First-principles data

Crystal	Space group	Case	observed	Method	Result
rock-salt barium selenide	-	at a pressure of 2 GPa	BaSe (Fm-3m) at ambient pressure: a = 6.6 Å; BaSe (cubic, Fm-3m) at ambient pressure: density 5.02 g/cm³ (298 K)	GGA-PBEsol	lattice constant a 6.468 Å; density 5.311 g/cm³; mean distance to the nearest neighbour 3.234 Å; shortest distance from Se to its first shell of neighbours 3.234 Å; longest distance from Se to its first shell of neighbours 3.234 Å; change in volume -4.397 %
ordered Sc0.5Al0.5N	R-3m	(0001) biaxial strain, ε = +0.8%	-	GGA-PBEsol	lattice constant a 3.057 Å; lattice constant c 14.65 Å; density 4.198 g/cm³; mean distance to the nearest neighbour 2.121 Å; shortest distance from Sc to its first shell of neighbours 2.201 Å; longest distance from Sc to its first shell of neighbours 2.201 Å
ordered Sc0.5In0.5N	R3m	(0001) biaxial strain, ε = -0.8%	-	GGA-PBEsol	lattice constant a 3.459 Å; lattice constant c 16.98 Å; density 5.316 g/cm³; mean distance to the nearest neighbour 2.098 Å; shortest distance from N to its first shell of neighbours 2.075 Å; longest distance from N to its first shell of neighbours 2.167 Å
Al3Pt2	P-3m1	(0001) biaxial strain, ε = -3%	unstrained Al3Pt2 (Ni2Al3 type, P-3m1): a = 4.207, c = 5.173 Å (powder XRD with LaB6 standard); unstrained Al3Pt2 (phase not stated): density 9.862 g/cm³ (phase stable below 1794 K, X-ray)	GGA-PBEsol	lattice constant a 4.081 Å; lattice constant c 5.310 Å; density 10.21 g/cm³; mean distance to the nearest neighbour 2.518 Å; shortest distance from Al to its first shell of neighbours 2.518 Å; longest distance from Al to its first shell of neighbours 3.024 Å
cristobalite-like boron phosphate	-	-	a = 4.33 Å (powder, X-ray diffraction), density 2.81 g/cm³	r2SCAN meta-GGA	lattice constant a 4.355 Å; lattice constant c 6.662 Å; density 2.781 g/cm³; mean distance to the nearest neighbour 1.474 Å
SrMg2Sb2	P-3m1	-1% biaxial strain in the (0001) plane	unstrained SrMg2Sb2 (Al2CaSi2 type, P-3m1): density 4.2 g/cm³ (X-ray density); unstrained SrMg2Sb2 (P-3m1): a = 4.7, c = 7.83 Å (diffraction)	GGA-PBEsol	lattice constant a 4.655 Å; lattice constant c 7.809 Å; density 4.303 g/cm³; mean distance to the nearest neighbour 2.943 Å; shortest distance from Sr to its first shell of neighbours 3.342 Å; longest distance from Sr to its first shell of neighbours 3.342 Å
Cs2AgSbCl6 double perovskite	Fm-3m	at 6 GPa	Cs2AgSbCl6 (Fm-3m) at ambient pressure: a = 10.664 Å (single crystal, 213 K, single-crystal X-ray diffraction)	r2SCAN meta-GGA	lattice constant a 10.21 Å; density 4.417 g/cm³; mean distance to the nearest neighbour 2.756 Å; shortest distance from Sb to its first shell of neighbours 2.567 Å; longest distance from Sb to its first shell of neighbours 2.567 Å; change in volume -12.93 %
titanium aluminide	I4_1/amd	-	TiAl (γ, P4/mmm): density 3.83 g/cm³	GGA-PBEsol	lattice constant a 3.822 Å; lattice constant c 8.736 Å; density 3.896 g/cm³; mean distance to the nearest neighbour 2.702 Å
tetragonal zinc fluoride	-	(001) biaxial strain, ε = +3%	unstrained ZnF2 (tetragonal, P42/mnm): a = 4.703, c = 3.133 Å, density 4.95 g/cm³	GGA-PBEsol	lattice constant a 4.863 Å; lattice constant c 3.058 Å; density 4.748 g/cm³; mean distance to the nearest neighbour 2.035 Å; shortest distance from F to its first shell of neighbours 2.035 Å; longest distance from F to its first shell of neighbours 2.095 Å
InBN2	P-4m2	(001) biaxial strain, ε = +1%	-	GGA-PBEsol	lattice constant a 2.945 Å; lattice constant c 4.611 Å; density 6.378 g/cm³; mean distance to the nearest neighbour 1.783 Å; shortest distance from B to its first shell of neighbours 1.674 Å; longest distance from B to its first shell of neighbours 1.674 Å
face-centered cubic hafnium	-	-	Hf (hexagonal, P63/mmc): density 13.31 g/cm³ (298 K)	GGA-PBEsol	lattice constant a 4.413 Å; density 13.80 g/cm³; mean distance to the nearest neighbour 3.120 Å
Ga3NP2	I-4m2	-	-	GGA-PBEsol	lattice constant a 3.640 Å; lattice constant c 15.21 Å; density 4.699 g/cm³; mean distance to the nearest neighbour 2.184 Å; shortest distance from N to its first shell of neighbours 2.066 Å; longest distance from N to its first shell of neighbours 2.066 Å
rocksaline MoMgN2	-	-	a = 2.911, c = 10.55 Å (powder XRD)	GGA-PBEsol	lattice constant a 2.899 Å; lattice constant c 10.51 Å; density 6.440 g/cm³; mean distance to the nearest neighbour 2.118 Å; shortest distance from Mg to its first shell of neighbours 2.147 Å; longest distance from Mg to its first shell of neighbours 2.147 Å
Ca3NSb	Pm-3m	-	a = 4.854 Å (powder X-ray diffraction)	GGA-PBEsol	lattice constant a 4.801 Å; density 3.841 g/cm³; mean distance to the nearest neighbour 2.599 Å; shortest distance from N to its first shell of neighbours 2.401 Å; longest distance from N to its first shell of neighbours 2.401 Å
Al3W2	I4/mmm	-	-	r2SCAN meta-GGA	lattice constant a 3.337 Å; lattice constant c 13.76 Å; density 9.725 g/cm³; mean distance to the nearest neighbour 2.639 Å
NbSiAs	P4/nmm	-1.2% biaxial strain in the (001) plane	unstrained NbSiAs (P4/nmm): a = 3.491, c = 7.899 Å	GGA-PBEsol	lattice constant a 3.434 Å; lattice constant c 7.922 Å; density 6.966 g/cm³; mean distance to the nearest neighbour 2.576 Å; shortest distance from Nb to its first shell of neighbours 2.646 Å; longest distance from Nb to its first shell of neighbours 2.820 Å
alpha-titanium	P6_3/mmc	-	a = 2.95, c = 4.683 Å (α, hcp), density 4.505 g/cm³ (α, 298 K, X-ray lattice constants)	GGA-PBEsol	lattice constant a 2.896 Å; lattice constant c 4.582 Å; density 4.778 g/cm³; mean distance to the nearest neighbour 2.836 Å
B2NP	Cm	-	-	r2SCAN+D3(BJ)	lattice constant a 5.739 Å; lattice constant b 2.758 Å; lattice constant c 4.951 Å; density 2.882 g/cm³; mean distance to the nearest neighbour 1.612 Å; β of the conventional cell 101.7 °
galena (lead(II) sulfide)	-	-	a = 5.94 Å (300 K), density 7500 kg/m³, or 7.5 g/cm³ (cubic, 299 K)	r2SCAN meta-GGA	lattice constant a 5.975 Å; density 7.450 g/cm³; mean distance to the nearest neighbour 2.987 Å; mean distance from Pb to its 6 nearest neighbours 2.987 Å
rock-salt magnesium selenide	-	-	a = 5.46 Å (rock salt, 300 K, X-ray diffraction), density 4.2 g/cm³ (rock salt)	GGA-PBEsol	lattice constant a 5.448 Å; density 4.243 g/cm³; mean distance to the nearest neighbour 2.724 Å
L12 YPt3	Pm-3m	-	a = 4.076 Å (diffraction)	GGA-PBEsol	lattice constant a 4.062 Å; density 16.70 g/cm³; mean distance to the nearest neighbour 2.872 Å; shortest distance from Pt to its first shell of neighbours 2.872 Å; longest distance from Pt to its first shell of neighbours 2.872 Å
marcasite-type ruthenium diarsenide	Pnnm	at a pressure of 6 GPa	RuAs2 (Pnnm): a = 5.428, b = 6.183, c = 2.969 Å (diffraction, on the paper's own axes); RuAs2 (marcasite, Pnnm) at ambient pressure: density 8.25 g/cm³ (from X-ray cell)	GGA-PBEsol	lattice constant a 5.389 Å; lattice constant b 6.119 Å; lattice constant c 2.925 Å; density 8.638 g/cm³; mean distance to the nearest neighbour 2.411 Å; shortest distance from As to its first shell of neighbours 2.411 Å
gold	-	at a pressure of 3 GPa	Au (Fm-3m) at ambient pressure: a = 4.079 Å (298 K); Au (native gold, Fm-3m) at ambient pressure: density 19.3 g/cm³	GGA-PBEsol	lattice constant a 4.060 Å; density 19.55 g/cm³; mean distance to the nearest neighbour 2.871 Å; shortest distance from Au to its first shell of neighbours 2.871 Å; longest distance from Au to its first shell of neighbours 2.871 Å; change in volume -1.609 %
ordered Sn0.5Ge0.25Si0.25	P-4m2	(001) biaxial strain, ε = +2.4%	-	r2SCAN meta-GGA	lattice constant a 4.397 Å; lattice constant c 5.941 Å; density 4.889 g/cm³; mean distance to the nearest neighbour 2.646 Å; shortest distance from Si to its first shell of neighbours 2.639 Å; longest distance from Si to its first shell of neighbours 2.639 Å
CaF2-type nickel disilicide	-	at a pressure of 5 GPa	NiSi2 (Fm-3m) at ambient pressure: density 4.83 g/cm³; NiSi2 (cubic, Fm-3m) at ambient pressure: a = 5.416 Å	GGA-PBEsol	lattice constant a 5.338 Å; density 5.016 g/cm³; mean distance to the nearest neighbour 2.311 Å; shortest distance from Si to its first shell of neighbours 2.311 Å; longest distance from Si to its first shell of neighbours 2.311 Å; change in volume -2.855 %
cadmium diarsenide	I4_122	at a pressure of 0.5 GPa	CdAs2 (tetragonal, I4122) at ambient pressure: a = 7.95, c = 4.68 Å, density 5.8 g/cm³	GGA-PBEsol	lattice constant a 7.918 Å; lattice constant c 4.668 Å; density 5.952 g/cm³; mean distance to the nearest neighbour 2.528 Å; shortest distance from Cd to its first shell of neighbours 2.681 Å; longest distance from Cd to its first shell of neighbours 2.681 Å
ordered Ta0.5Nb0.5C	P-6m2	-	-	GGA-PBEsol	lattice constant a 3.026 Å; lattice constant c 5.716 Å; density 10.91 g/cm³; mean distance to the nearest neighbour 2.255 Å
B2AsSb	R3m	+1.5% uniaxial strain along [0001]	-	GGA-PBEsol	lattice constant a 3.537 Å; lattice constant c 17.65 Å; density 5.688 g/cm³; mean distance to the nearest neighbour 2.127 Å; shortest distance from Sb to its first shell of neighbours 2.206 Å; longest distance from Sb to its first shell of neighbours 2.297 Å
B2 ruthenium aluminide	-	-	a = 2.992 Å (quoted from Fleischer et al.), density 7.87 g/cm³ (CsCl type (B2), theoretical density)	GGA-PBEsol	lattice constant a 2.976 Å; density 8.070 g/cm³; mean distance to the nearest neighbour 2.577 Å; shortest distance from Al to its first shell of neighbours 2.577 Å; longest distance from Al to its first shell of neighbours 2.577 Å
AlTi2N	P6_3/mmc	-	a = 2.994 Å (hexagonal H phase), density 4.31 g/cm³ (H phase, 298 K, from X-ray lattice parameters)	GGA-PBEsol	lattice constant a 2.965 Å; lattice constant c 13.53 Å; density 4.410 g/cm³; mean distance to the nearest neighbour 2.250 Å; shortest distance from N to its first shell of neighbours 2.062 Å; longest distance from N to its first shell of neighbours 2.062 Å
Ti2CS	P6_3/mmc	-	a = 3.21, c = 11.2 Å (hexagonal), density 4.62 g/cm³ (211 MAX phase)	GGA-PBEsol	lattice constant a 3.165 Å; lattice constant c 11.15 Å; density 4.802 g/cm³; mean distance to the nearest neighbour 2.224 Å; shortest distance from S to its first shell of neighbours 2.479 Å; longest distance from S to its first shell of neighbours 2.479 Å
rock-salt tantalum carbide	Fm-3m	-	a = 4.455 Å, density 14.5 g/cm³ (fcc)	GGA-PBEsol	lattice constant a 4.440 Å; density 14.65 g/cm³; mean distance to the nearest neighbour 2.220 Å; shortest distance from Ta to its first shell of neighbours 2.220 Å; longest distance from Ta to its first shell of neighbours 2.220 Å